Calculated properties

1. orthorhombic Ag₅Pt (space group Cmmm), on the lattice of Rh5Pt: r2SCAN (remark: without LO-TO splitting) highest phonon wavenumber at q = 0 (without LO–TO splitting) 267 cm-1
2. Be2CdZnSe4 (space group P3m1): MACE-MPA-0 (machine-learned potential) (remark: without LO-TO splitting) highest phonon wavenumber at q = 0 (without LO–TO splitting) 539 cm-1
3. M-type LuTaO4 (space group C2/c), -2.4% biaxial strain in the (001) plane: PBEsol (remark: without LO-TO splitting) highest phonon wavenumber at q = 0 (without LO–TO splitting) 830 cm-1
4. monoclinic indium monoselenide (space group C2/m), -4.5% uniaxial strain along [001]: HSE06+D3 (remark: without LO-TO splitting) highest phonon wavenumber at q = 0 (without LO–TO splitting) 226 cm-1 [observed: unstrained InSe (gamma (layered), R3m): highest zone-centre phonon 227 cm⁻¹ (Raman)]
5. trigonal LiMn₃S₄F₂ (space group P-3m1): r2SCAN+rVV10 (remark: without LO-TO splitting) highest phonon wavenumber at q = 0 (without LO–TO splitting) 383 cm-1
6. rhombohedral La₂Co₃Ge (space group R-3m): HSE06 (remark: without LO-TO splitting) highest phonon wavenumber at q = 0 (without LO–TO splitting) 257 cm-1
7. Rb2CdCl2Br2 (space group I4/mmm): r2SCAN+D3(BJ)-ATM (remark: without LO-TO splitting) highest phonon wavenumber at q = 0 (without LO–TO splitting) 252 cm-1
8. tetragonal Y₄InZn (space group P4/mmm), on the lattice of Y4AuZn: r2SCAN (remark: without LO-TO splitting) highest phonon wavenumber at q = 0 (without LO–TO splitting) 153 cm-1
9. orthorhombic Cu₂GeS₂Se (space group Imm2): r2SCAN (remark: without LO-TO splitting) highest phonon wavenumber at q = 0 (without LO–TO splitting) 386 cm-1
10. TiTaWRu (space group P4mm): MACE-MPA-0 (machine-learned potential) (remark: without LO-TO splitting) highest phonon wavenumber at q = 0 (without LO–TO splitting) 275 cm-1
11. MgYNi2Ga2 (space group P-3m1): PET-OMat-S (machine-learned potential) (remark: without LO-TO splitting) highest phonon wavenumber at q = 0 (without LO–TO splitting) 279 cm-1
12. tetragonal magnesium germanium phosphide (space group P-4m2), -0.5% uniaxial strain along [100]: r2SCAN (remark: without LO-TO splitting) highest phonon wavenumber at q = 0 (without LO–TO splitting) 394 cm-1
13. orthorhombic RbO₂Cl (space group Cmcm): r2SCAN (remark: without LO-TO splitting) highest phonon wavenumber at q = 0 (without LO–TO splitting) 829 cm-1
14. tetragonal NbRh (space group P4/mmm), +1.6% biaxial strain in the (100) plane, other dimensions held: LDA (remark: without LO-TO splitting) highest phonon wavenumber at q = 0 (without LO–TO splitting) 214 cm-1
15. rhombohedral SrNi₂Si (space group R-3m): PET-OMat-S (machine-learned potential) (remark: without LO-TO splitting) highest phonon wavenumber at q = 0 (without LO–TO splitting) 358 cm-1
16. trigonal In₂GeSTe₂ (space group P3m1): SevenNet-0 (machine-learned potential) (remark: without LO-TO splitting) highest phonon wavenumber at q = 0 (without LO–TO splitting) 183 cm-1